TiSiO4 (space group Cmmm), (100) surface, 9.4 Å film by DFT (PBE) => mean distance to the nearest neighbour 1.790 Å, distance between the film's outermost nuclei 8.773 Å, shortest distance between two atoms 1.699 Å
TiFe (space group Pm-3m) by WC (remark: doubtful: it includes the strain energy of another functional's geometry) => formation energy -0.48 eV per atom; vs expt.: formation enthalpy = -45 kJ/mol (298 K, solution calorimetry in liquid Al)